Calculated properties

Formula, Symmetry, System, Method, Result, observed
TaOsNa2O6, P21/c, -, r2SCAN+rVV10, crystal density 7.57 g/cm^3; signed distance to the hull of all other phases (positive above) 8 meV per atom; atomisation energy per atom 5.83 eV/atom; density of states at the Fermi level 0.05 per eV per atom, -
Ni2AgF6, P21/c, -, r2SCAN meta-GGA, net spin moment 0.00 μB per atom, -
BaLiI2Br, Cmcm, -, r2SCAN meta-GGA, net spin moment 0.00 μB per atom, -
Co3Th3Sb4, I-43d, -, "PBEsol+DMFT at 600 K with a fixed double counting, paramagnetic", "band gap of the paramagnetic state from DMFT 0.0 eV; correlation-induced mass enhancement calculated with DMFT 1.4; Sommerfeld coefficient γ per formula unit from DMFT 61.3 mJ/(mol K²); maximum root-mean-square z component of the instantaneous local moment in DMFT 1.44 μB; largest long-time local moment (z component, paramagnetic DMFT) 0.4 μB", -
Au3Ho, P63/mmc, -, GGA-PBE, crystal density 15.60 g/cm^3; signed distance to the hull of all other phases (positive above) 40 meV per atom; density of states at the Fermi level 0.40 per eV per atom, -
silicon arsenide (SiAs), R3m, -, r2SCAN meta-GGA, net spin moment 0.00 μB per atom, -
RhLi2F7, P42/m, -, GGA-PBE, crystal density 2.50 g/cm^3; signed distance to the hull of all other phases (positive above) 26 meV per atom; atomisation energy per atom 3.74 eV/atom; density of states at the Fermi level 0.97 per eV per atom, -
ordered Cs0.5Na0.5CrS2, Imma, -, GGA-PBE, theoretical band gap 0.30 eV, -
PdLi4O4, C2/m, without spin polarization, r2SCAN meta-GGA, cell volume per atom 10.2 Å³/atom, -
Sr2GeTcO6, P21/c, -, r2SCAN meta-GGA, E_form -2.42 eV/atom, -
LiFeSi2O6, P21, -, r2SCAN+U, cell volume per atom 26.9 Å³/atom, LiFeSi2O6 (C2/c): volume = 10.40 Å³/atom (diffraction)
InSb2S4Cl, C2/m, -, GGA-PBE, cell volume per atom 26.0 Å³/atom, "volume = 24.32 Å³/atom (293 K, diffraction)"
ScCu3O6, R-3m, -, r2SCAN meta-GGA, net spin moment 0.00 μB per atom, -
NiSr2F7, C2/m, -, r2SCAN+U, net spin moment 0.00 μB per atom, -
K3SiTe3, C2/m, -, r2SCAN meta-GGA, crystal density 3.32 g/cm^3; signed distance to the hull of all other phases (positive above) -93 meV per atom; atomisation energy per atom 2.99 eV/atom, "density = 3.36 g/cm³ (monoclinic, directly measured)"
CdNi2O4, I41/amd, -, r2SCAN+U, theoretical band gap 0.13 eV, -
Ir3La, R-3m, -, GGA-PBE, net spin moment 0.00 μB per atom, -
HgBaO2, R-3m, -, HSE06 hybrid DFT, theoretical band gap 3.98 eV, -
MnRb2F5, I4mm, -, r2SCAN+U, cell volume per atom 19.2 Å³/atom, -
Ta2TiAsN, Cmcm, -, GGA-PBE, crystal density 11.69 g/cm^3; signed distance to the hull of all other phases (positive above) 80 meV per atom; atomisation energy per atom 6.81 eV/atom; density of states at the Fermi level 0.40 per eV per atom, -
Mo2NbN2, P63/mmc, without spin polarization, r2SCAN meta-GGA, crystal density 8.98 g/cm^3; atomisation energy per atom 6.17 eV/atom; density of states at the Fermi level 0.45 per eV per atom, -
Mn4Co5Sn, R-3m, -, GGA-PBE, net spin moment 1.70 μB per atom, -
ordered PdIn0.5Ga0.5, P63/mmc, -, r2SCAN meta-GGA, theoretical band gap 0.00 eV, -
indium phosphide (InP), -, -, r2SCAN+rVV10, E_form -0.35 eV/atom, formation enthalpy = -88.7 kJ/mol (298 K)